Calculated properties

Yb3KF10 [Fm-3m]; r2SCAN; volume: 13.2 Å³ per atom [expt.: volume 13.34 Å³/atom (diffraction)]